Computed values

Formula; Symmetry; Method; Remark; Result; expt.
Ga₂Al₂YSr; Imm2; r2SCAN meta-GGA; -; formation energy from the elements -0.46 eV/atom; -
AuTi₂; I4/mcm; r2SCAN meta-GGA; -; "density of states N(E) averaged over approximately E_F ± 0.2 eV 1.289 states/eV per atom; free-carrier plasma energy averaged over all directions 3.179 eV; bare in-plane plasma frequency ω_p,ab 2.887 eV; c-axis unscreened plasma energy 3.693 eV; ρ_0λ averaged over transport directions 11.28 10⁻¹⁶ Ω m²; in-plane ρ_0 × λ (⊥ c) 13.97 10⁻¹⁶ Ω m²"; -
BaRbSbCl₆; P312; PET-OMAD-S+D3(BJ) (machine-learned potential); doubtful: it relaxed to a cell whose proportions differ from the given one's by over 8%; "Hill shear modulus 3.97 GPa; E_Hill 10.99 GPa; stiffness matrix element C11 29.45 GPa; stiffness matrix element C12 21.15 GPa; stiffness matrix element C13 12.20 GPa; stiffness matrix element C33 13.01 GPa"; -
ZnMoO4; I41/a; r2SCAN meta-GGA; -; V/N 11.2 Å3/atom; ZnMoO4 (P-1): volume = 14.27 Å³/atom (diffraction)